DFT results

compound, space group, method, volume [Å³/atom], experiment
monoclinic TiS2, C2/m, rev-vdW-DF2, 19.1, TiS2 (P-3m1): volume = 19.14 Å³/atom (diffraction)
tetragonal ZnTiLa2As2O2, P-4m2, DFT (PBEsol), 18.6, -